Computed values

[HSE] tetragonal Na4TiS4 (I-42m): average volume per atom = 27.9 A^3/atom
[optB86b-vdW] rhombohedral Ba(IO3)2 (R3): average volume per atom = 19.0 A^3/atom
[GGA-PBEsol] rhombohedral RbSc3Bi2Te2 (R-3m): average volume per atom = 29.6 A^3/atom
[r²SCAN] orthorhombic ScPtZn (Pnma): average volume per atom = 17.2 A^3/atom
[r²SCAN+D4] tetragonal LaSbTe (P4/nmm): average volume per atom = 31.2 A^3/atom
[r²SCAN] Ba2Nb2O5 (P4/mmm): average volume per atom = 15.3 A^3/atom
[GGA-PBEsol] ZrPtSi (Pnma): average volume per atom = 16.1 A^3/atom [lab value: volume = 16.17 Å³/atom (295 K, diffraction)]
[r²SCAN] ScOCl (P4/nmm): average volume per atom = 16.7 A^3/atom
[r²SCAN+rVV10] cubic KAg (Fm-3m): average volume per atom = 39.4 A^3/atom
[r²SCAN] trigonal Ca3Ge3Te2S4 (P-3m1): average volume per atom = 23.9 A^3/atom
[HSE] monoclinic GaSnSbO6 (Cm): average volume per atom = 11.9 A^3/atom
[GGA-PBEsol] ScPd5Be2 (I4/mmm): average volume per atom = 13.2 A^3/atom
[HSE] cubic HgAl2S4 (Fd-3m): average volume per atom = 19.5 A^3/atom [lab value: HgAl2S4 (I-4): volume = 22.07 Å³/atom (diffraction)]
[r²SCAN] LaLuSc2O6 (Pmn21): average volume per atom = 12.6 A^3/atom
[rev-vdW-DF2] tetragonal AgSeF5 (P4): average volume per atom = 21.7 A^3/atom
[r²SCAN] orthorhombic BeThB2O6 (Pca2_1): average volume per atom = 8.7 A^3/atom